Computed values

rhombohedral CuNbO3 (space group R-3, rhombohedral) | MACE-MPA-0 (machine-learned potential) | mean atomic volume 12.0 A^3/atom [lab value: CuNbO3 (C2/m): volume = 13.54 Å³/atom (diffraction)]
cubic AgCdPdZn (space group F-43m, cubic) | DFT-PBEsol | mean atomic volume 15.9 A^3/atom
monoclinic C2H8N2 (space group P21/c, monoclinic), pressurized to 1 GPa | r2SCAN+D3(BJ) | mean atomic volume 6.4 A^3/atom [lab value: C2H8N2 (P21/c) at ambient pressure: volume = 7.22 Å³/atom (296 K, diffraction)]
rhombohedral BiCZr6 (space group R-3, rhombohedral) | DFT-PBEsol | mean atomic volume 20.7 A^3/atom
trigonal AcCoO6Ru (space group P312, trigonal), (10-10) in-plane biaxial strain of -1% | PET-OMat-S (machine-learned potential) | mean atomic volume 13.2 A^3/atom
orthorhombic CoCu (space group Amm2, orthorhombic) | DFT-PBEsol | mean atomic volume 10.9 A^3/atom
monoclinic AlBi3Cd3Ga2Te3 (space group Cm, monoclinic), 67% unlike-species pairs, Cm ordering | DFT-PBEsol | mean atomic volume 33.0 A^3/atom
RbCoO2 (space group P63/mmc) | AM05 | mean atomic volume 11.8 A^3/atom